Calculated properties

compound & space group & measured & functional & volume [Å³ per atom] \\
\hline
calcium monoaluminate & R3m, No. 160 & CaAl2O4 (P21/c): volume = 12.76 Å³/atom (diffraction) & r²SCAN & 19.0 \\
Cs2CoUO6 & Immm, No. 71 & - & r2SCAN+U & 20.7 \\